Calculated properties

At the PBE+D3(BJ) level, rock-salt RbI (Fm-3m) (remark: without LO-TO splitting) shows a top zone-centre optical mode of 78 1/cm. As measured, RbI (Fm-3m) has a highest zone-centre phonon of 76 cm⁻¹ (film, far-infrared transmission).

At the PBEsol level, hexagonal trisodium antimonide (-1% biaxial strain in the (0001) plane) (remark: without LO-TO splitting) shows a top zone-centre optical mode of 205 1/cm.